Calculated properties

Within r2SCAN-L, tetragonal Ta₂B in I4/mcm ((001)-plane biaxial strain: +4.5%) is found to have an electronic density of states near the Fermi level (within about 0.2 eV) of 0.519 states/eV per atom, an E(ε) − E(0) of 78.55 meV atom⁻¹ and a direction-averaged in-plane stress σip (positive for tension) of 19.91 GPa.
Within PBEsol, CeIn2 in Cmmm is found to have a Debye temperature ΘD from the average sound velocity of 249.6 K.
Within PBEsol, monoclinic Y₂Si₂O₇ in P2₁/m ((010)-plane biaxial strain: -0.5%) (remark: doubtful) is found to have a hole effective mass (harmonic mean over directions) of 4.081 m_e.
Within HSE06+D3, C16H8N2 in P-1 (at 2 GPa) is found to have a distance from nitrogen to the furthest atom in its first coordination sphere of 1.156 Å and a relative volume variation of -11.66 %.
As measured, TaIr3 (Pm-3m) has a = 3.889 Å (diffraction) and a density of 20.6 g/cm³ (approximate). Within r²SCAN, L12 TaIr3 in Pm-3m is found to have a lattice parameter along the a axis of 3.898 Å, a mass density of 21.24 g/cc, a mean NN distance of 2.756 Å and a minimum pair distance r_min around Ir sites of 2.756 Å.
monoclinic HfNbSiGe in P2₁/m was studied in r²SCAN, where its average distance from the Nb site to its 7 nearest neighbors equals 2.704 Å.
Within LDA, monoclinic K₂PdHg₂Cl₈ in C2/m ((100)-plane biaxial strain: +1.5%) (remark: doubtful: it relaxed to a cell whose proportions differ from the given one's by over 8%) is found to have a conduction-band effective mass of 1.87 m_e.
Within MS0, tetragonal AgBGeS₄ in I4̄ is found to have a hole effective mass (harmonic mean over directions) of 2.053 m_e.
cubic Cd₂MnReO₆ in Fm3̄m was studied in CHGNet 0.3.0 (machine-learned potential), where its lowest Γ-point phonon frequency excluding acoustic modes (imaginary reported as negative) equals -220.6 cm^-1.
Within PET-OMat-S (machine-learned potential), orthorhombic Fe₂Pt₇ in Fmmm is found to have a compression modulus of 194 GPa.
Within r²SCAN, monoclinic La₂TaNbO₈ in C2 ((100)-plane biaxial strain: -0.8%) is found to have a conduction-band effective mass of 2.98 m_e.
cubic LiBa₄Bi₃O₁₂ in Im3̄m was studied in HSE06 (remark: doubtful: two programs disagree under PBEsol), where its theoretical E_gap equals 2.06 eV.
Within r2SCAN+D3(BJ), triclinic C₁₀H₁₂N₂O₈Te₂ in P1̄ (remark: doubtful) is found to have a conduction-band effective mass of 2.42 m_e.
Within SCAN+rVV10, rhombohedral MgHg₃S₂Se₂ in R3m is found to have a theoretical E_gap of 0.00 eV.
orthorhombic C₅H₇Br₂N₅ in Pnma (in the unit cell of C₅H₇Cl₂N₅) was studied in r2SCAN+D3(BJ), where its hole effective mass (harmonic mean over directions) equals 1.639 m_e.
tetragonal CHN in I4mm (at 2 GPa) was studied in MGGAC, where its conduction-band effective mass equals 0.94 m_e.
monoclinic ZrScRu₇ in Cm was studied in SevenNet-l3i5 (machine-learned potential), where its volume equals 16.0 Å³/atom.
orthorhombic Tl₂FeSe₂ in Ibam (in the unit cell of K₂FeSe₂) was studied in r²SCAN, where its net spin moment equals 0.80 μ_B/atom.
Within MS1, orthorhombic Ag₄Co in Ibam (uniaxial strain ∥ [100]: -0.75%) is found to have an electronic density of states near the Fermi level (within about 0.2 eV) of 0.380 states/eV per atom, a spin polarisation of the electronic states near the Fermi level of -23.48 % and a max. atomic spin moment ms of 2.013 μ_B.
Co3Ga in Fm-3m was studied in LDA (remark: doubtful: it includes the strain energy of another functional's geometry), where its ΔHf equals -0.08 eV/atom.
triclinic C₈H₅ClN₄ in P1̄ (at 1.5 GPa) was studied in HSE06+D3(BJ), where its theoretical Eg (direct) equals 3.806 eV and its hole effective mass (harmonic mean over directions) equals 1.419 m_e.
Within r²SCAN, KSrSb in P63/mmc is found to have a compression modulus of 27 GPa.
Within r²SCAN, La4Cd4SiGe3 in C2 is found to have a lowest Γ-point phonon frequency excluding acoustic modes (imaginary reported as negative) of 31.46 cm^-1.
Within PBEsol+DMFT, tetragonal CuSnF₆ in I4/m is found to have a largest long-lived d-shell local moment in the paramagnetic state of 0.965 μ_B and a highest instantaneous on-site magnetic moment of the d electrons of 0.986 μ_B.
orthorhombic BeHg₃SeTe₃ in Amm2 (at 3 GPa) was studied in r²SCAN, where its lattice parameter along the a axis equals 4.307 Å, its b equals 8.675 Å, its length of lattice vector c equals 12.34 Å, its mass density equals 7.726 g/cc, its mean NN distance equals 2.535 Å and its shortest Be–neighbor distance in the first coordination shell equals 2.416 Å.
Within r²SCAN, tetragonal V₅Mn₄Cu in P4/mmm (at 3 GPa) is found to have a lattice parameter along the a axis of 2.859 Å, a length of lattice vector c of 14.32 Å, a mass density of 7.632 g/cc, a mean NN distance of 2.461 Å, a shortest Cu–neighbor distance in the first coordination shell of 2.538 Å and a distance from copper to the furthest atom in its first coordination sphere of 2.890 Å.
orthorhombic Zn₂OCl₂ in Fddd (ε = +1.5% along [001], all other strain components zero) was studied in r²SCAN, where its theoretical E_gap equals 2.92 eV.
trigonal Nb₃MoCu₂Al₆ in P3m1 (+1.5% [112̄0]/[0001] shear strain) was studied in r²SCAN, where its electronic density of states near the Fermi level (within about 0.4 eV) equals 0.309 states/eV per atom, its E(ε) − E(0) equals 1.222 meV atom⁻¹ and its shear stress τ equals 1.754 GPa.
Within PBEsol, orthorhombic Ga₅Al₂N₇ in Imm2 (ordered, space group Imm2, 43% unlike pairs) is found to have a ΔHf of -0.87 eV/atom.
Within QSGW, InBiSi2O7 in C2 is found to have a theoretical Eg (direct) of 6.214 eV and an optical transition energy (median) of 12.28 eV.
hexagonal InGaSSe in P6₃mc was studied in BEEF-vdW, where its hole effective mass (harmonic mean over directions) equals 0.601 m_e.
Within HSE12s, Fe2TeSeS2 in Pm (at 12 GPa) (remark: doubtful) is found to have a theoretical E_gap of 0.28 eV.